Calculated properties

PET-OMAD-S (machine-learned potential) gives tetragonal Al$_2$PtRh (space group P4/mmm, tetragonal) a cell volume per atom of 13.7 Å^3/atom.

In experiments on ILa (P63/mmc), the volume is 32.46 Å³/atom (diffraction). MACE-MPA-0 (machine-learned potential) gives NiAs-type ILa a cell volume per atom of 33.4 Å^3/atom.

When Li (Fm-3m) is measured, the volume is 21.35 Å³/atom (diffraction). PET-OMAD-S (machine-learned potential) gives face-centered cubic Li a cell volume per atom of 20.2 Å^3/atom.

When LuPd3 (Pm-3m) is measured, the volume is 16.43 Å³/atom (diffraction). r2SCAN gives LuPd3 (space group Pm-3m) a cell volume per atom of 16.6 Å^3/atom.

revPBE predicts that tetragonal F$_2$HLi (space group I4/mcm, tetragonal) has a cell volume per atom of 8.6 Å^3/atom.

Experiment gives NaPb (I41/acd) a volume of 31.04 Å³/atom (diffraction). r2SCAN gives tetragonal NaPb (space group P4/mmm, tetragonal) a cell volume per atom of 27.9 Å^3/atom.

PBEsol gives ZnIn2 (space group Fm-3m) a cell volume per atom of 22.9 Å^3/atom.

Experiment gives AsGa (F-43m) a volume of 22.59 Å³/atom (diffraction). r2SCAN gives zinc-blende AsGa a cell volume per atom of 22.8 Å^3/atom.

LDA predicts that trigonal CHfMo (space group P3m1, trigonal) has a cell volume per atom of 13.5 Å^3/atom.

As measured, CdTe (F-43m) has a volume of 34.01 Å³/atom (diffraction). PET-OMAD-S (machine-learned potential) gives zinc-blende CdTe (space group F-43m, cubic) a cell volume per atom of 34.3 Å^3/atom.

LDA predicts that Zn2STe (space group P3m1) (at 2 GPa) has a cell volume per atom of 22.0 Å^3/atom.

In experiments on AuCs (Pm-3m) at ambient pressure, the volume is 38.71 Å³/atom (diffraction). PBEsol gives cubic AuCs (space group Pm-3m, cubic) (at 3 gigapascals) a cell volume per atom of 31.2 Å^3/atom.